Simulation summary

According to HSE, rutile osmium(IV) oxide has a calculated band gap of 0.44 eV.

According to r2SCAN+rVV10, MgZnAs2 (space group Pca21) has a calculated band gap of 0.70 eV.

According to r²SCAN, CoZn3 (space group P63/mmc) has a calculated band gap of 0.00 eV.

According to r²SCAN, BePt4S5 (space group I-4m2) has a calculated band gap of 0.82 eV.

According to DD-r2SCANH with spin-orbit coupling, ZnGa2GeN4 (space group Pc) has a calculated band gap of 3.51 eV. Experimentally, ZnGa2GeN4 (alloy, P63mc) has a band gap of 3.02 eV.

According to HSE, ZnGaAlO4 (space group Imma) has a calculated band gap of 5.08 eV.

At the HSE level, Hf2TiO3 (space group P-62m) shows a calculated band gap of 0.00 eV.

According to GW (G₀W₀@r2SCAN), θ-Al2O3 (space group C2/m) has a calculated band gap of 8.10 eV. As measured, it has a band gap of 7.4 eV (θ).

At the r2SCAN+rVV10 level, InSbS (space group Pnma) shows a calculated band gap of 1.20 eV.

According to r2SCAN+D4, TiNb2 (space group P-3m1) has a calculated band gap of 0.00 eV.

According to HSE, RaRuO4 (space group Pnma) has a calculated band gap of 2.43 eV.

According to r²SCAN, AlSi8As (space group R3m) has a calculated band gap of 0.76 eV.